DFT results

[r²SCAN] Ba3PbN (space group No. 123): ΔH_f = -0.68 eV/atom
[GGA-PBEsol] CaPd2Sn (space group No. 225): ΔH_f = -0.71 eV/atom
[r²SCAN] Na3Sr3GaP4 (space group P63mc): ΔH_f = -0.96 eV/atom
[r2SCAN+rVV10] Sr2CdGe3N6 (space group No. 122), ISPIN = 1: ΔH_f = -0.54 eV/atom
[rev-vdW-DF2] GeMoAsTe2 (space group P-3m1): ΔH_f = -0.12 eV/atom
[r²SCAN] RbInClF3 (space group No. 63): ΔH_f = -2.59 eV/atom
[r²SCAN] TiVH3 (space group No. 65): ΔH_f = -0.35 eV/atom
[r²SCAN] MgGaF3 (space group No. 160): ΔH_f = -2.88 eV/atom
[r²SCAN] Li2Pd (space group No. 139): ΔH_f = -0.32 eV/atom
[r2SCAN+rVV10] RbCuSe (space group No. 129): ΔH_f = -0.69 eV/atom
[r²SCAN] NbBe (space group No. 63): ΔH_f = -0.15 eV/atom
[HSE] NaAsTe2 (space group C2/c): ΔH_f = -0.41 eV/atom
[r2SCAN+rVV10] BaZnI (space group No. 164): ΔH_f = -1.00 eV/atom
[r2SCAN+rVV10] CaTl3 (space group Pm-3m): ΔH_f = -0.30 eV/atom
[r²SCAN] PbV2O6 (space group No. 147): ΔH_f = -2.30 eV/atom [expt.: PbV2O6 (Pnma): formation enthalpy -1842 kJ/mol (room-temperature solution calorimetry)]
[r2SCAN+rVV10] AlOI (space group Pca21): ΔH_f = -2.12 eV/atom
[r²SCAN] HBO2 (space group No. 9): ΔH_f = -1.95 eV/atom [expt.: HBO2 (phase not stated): formation enthalpy -794.25 kJ/mol, or -2.058 eV/atom (298.15 K)]
[r2SCAN+D4] Sb2Te (space group No. 15): ΔH_f = 0.03 eV/atom
[r²SCAN] Y3ScZn4 (space group Im-3m): ΔH_f = -0.37 eV/atom
[HSE] Be4P2Te (space group P3m1): ΔH_f = -0.29 eV/atom
[HSE] Tl3PO4 (space group No. 173): ΔH_f = -1.57 eV/atom
[HSE] K2TiO3 (space group Cmcm): ΔH_f = -2.50 eV/atom [expt.: formation enthalpy -1610 kJ/mol]
[GGA-PBE] LaN3 (space group No. 69): ΔH_f = -0.55 eV/atom
[r2SCAN+rVV10] Ti3SnC (space group No. 221): ΔH_f = -0.68 eV/atom
[r²SCAN] Li2Be2SiTe5 (space group P1): ΔH_f = -0.54 eV/atom
[HSE] Ca3SnO (space group No. 194): ΔH_f = -1.64 eV/atom
[r2SCAN+rVV10] Rb3Au7 (space group No. 65): ΔH_f = -0.25 eV/atom
[GGA-PBEsol] ZrNiAl (space group No. 189): ΔH_f = -0.67 eV/atom
[r²SCAN] Pb2ZnTe3 (space group No. 160): ΔH_f = -0.49 eV/atom
[r²SCAN] Mg2WRe2O12 (space group No. 60): ΔH_f = -2.23 eV/atom
[r²SCAN] Sc2Rh3Zn (space group No. 164): ΔH_f = -0.94 eV/atom
[r²SCAN] TlNi2Se2 (space group I4/mmm): ΔH_f = -0.31 eV/atom